formula, space group, case, expt., theory, remark, result
PbSi8C, "Cm, No. 8", -, -, GFN1-xTB (tight binding), -, N(E) within ~0.4 eV of EF 0.272 states/eV per atom
Rh7Co2, "P-31m, No. 162", -, -, r2SCAN+rVV10, not the ground state, V/N 13.2 Å3/atom
WCr, -, "(001) film, about 12 Å thick, with Ta for the outermost W", -, MS-PBEl, -, N(E) within ~0.2 eV of EF 1.104 states/eV per atom
Ga4AlN2AsP2, "Pm, No. 6", -, -, HSE06 hybrid DFT, -, calculated band gap Eg 0.00 eV
MgCdS2, P-4m2, "(100) surface, 10.2 Å film", -, r2SCAN+D4, -, E_vac − E_VBM 6.29 eV
Hf2V2C3N, Pmmm, "neutral V vacancy (next to 4 C and 2 N), 32-atom cell, from the pure elements", -, HSE06 hybrid DFT, doubtful: it includes the strain energy of another functional's geometry, defect formation energy 3.49 eV
Hf3Sn2Se5Te5, P1, -, -, r2SCAN+D3(BJ), -, unit cell dimension a 3.874 angstrom; unit-cell parameter b 6.630 angstrom; length of lattice vector c 17.10 angstrom
MnN, "I4/m, No. 87", "(110) slab, film thickness 15.8 Å", -, HSE06 hybrid DFT, doubtful: it includes the strain energy of another functional's geometry, surface energy σ 0.93 J m-2
Ni2Pt2AlSi7, "Fmm2, No. 42", -, -, r2SCAN meta-GGA, -, average nearest-neighbor distance around Si (CN = 10) 2.642 angstrom
Zr4C2O, C2/m, -, -, r2SCAN meta-GGA, -, formation energy per atom -1.47 eV per atom
Ga3BN3P, "P3m1, No. 156", "neutral Ga vacancy (V_{Ga}) (site 3 of 3), supercell of 32 atoms", -, HISS, "doubtful: the moment doesn't fit the electron count, so bands are partly filled on this k-mesh", calculated largest gap near EF 0.663 eV; calculated energy of the lowest unoccupied state relative to the highest occupied state 0.000 eV; net spin magnetic moment per cell 2 μ_B; maximum local spin moment 0.568 μ_B
RuPt2CuAl2, "P-4m2, No. 115", "neutral Cu vacancy (V_{Cu}), pure-element reservoirs, 24-atom supercell", -, r2SCAN meta-GGA, -, defect formation energy 1.08 eV
CoPtNi2Al4, "P4mm, No. 99", "substitutional Mn on the Co site (Mn_{Co}), sublattice concentration 1/4", -, AM05, doubtful: it includes the strain energy of another functional's geometry, energy of substitution 0.64 eV
KScS2, "R-3m, No. 166", -, "a = 3.811 Å (single crystal, single-crystal X-ray diffraction)", HSE06 hybrid DFT, -, unit cell dimension a 3.824 angstrom; length of lattice vector c 21.80 angstrom; mass density 2.674 g cm⁻³; nearest-neighbor distance averaged over all atoms 2.745 angstrom; shortest interatomic distance d_min 2.612 angstrom
Sr3Mg2, "P4/mbm, No. 127", "substitutional K on the Sr site (K_{Sr}) (14-fold site), sublattice concentration 1/24", -, r2SCAN+SOC, doubtful: it includes the strain energy of another functional's geometry, energy of substitution 0.50 eV
Sb2S3, -, "neutral Sb vacancy (V_{Sb}) (site 2 of 2) in a sheet, supercell of 30 atoms", -, r2SCAN meta-GGA, -, workfunction 5.65 eV
Ag5Al, "Cmmm, No. 65", "neutral Ag vacancy (V_{Ag}) (site 3 of 3), 36-atom host supercell, Ag-rich regime", -, HSE06 hybrid DFT, doubtful: it includes the strain energy of another functional's geometry, defect formation energy 0.78 eV
Sc3HfSn2C2, P3m1, -, -, HSE06 hybrid DFT, doubtful: it includes the strain energy of another functional's geometry, formation energy per atom -0.84 eV per atom
Mn3Al2B2, "Cmmm, No. 65", "(100) slab, film thickness 4.3 Å", -, GGA-PBEsol, -, nearest-neighbor distance averaged over all atoms 2.124 angstrom; film thickness measured between the outermost atomic centers 3.277 angstrom; shortest interatomic distance d_min 1.754 angstrom
ScNi8P2, C2/m, "(001) surface, 20.2 Å film", -, GGA-PBEsol, -, workfunction 4.71 eV
Ti2VO6, "Pnnm, No. 58", "(100) slab, film thickness 4.7 Å", -, r2SCAN meta-GGA, -, surface energy σ 0.99 J m-2
ScHf4Rh5, P4/mmm, -, -, r2SCAN+SOC, doubtful: it includes the strain energy of another functional's geometry, formation energy per atom -0.93 eV per atom
MoPt6Ni5, "Cmmm, No. 65", "substitutional Ga on the Pt site (Ga_{Pt}) (next to 2 Mo, 6 Ni and 4 Pt), sublattice concentration 1/18", -, HSEsol, "doubtful: the cells may be in different spin or electronic states, so their differences needn't come from the stated change", N(E) within ~0.4 eV of EF 0.393 states/eV per atom; spin polarization near the Fermi level -9.60 %; net spin magnetic moment per cell 15.07 μ_B; maximum local spin moment 1.286 μ_B
hcp Ni, P63/mmc, "Ir substituting for Ni, 1 in 36", -, r2SCAN+rVV10, doubtful, net spin magnetic moment per cell 25.14 μ_B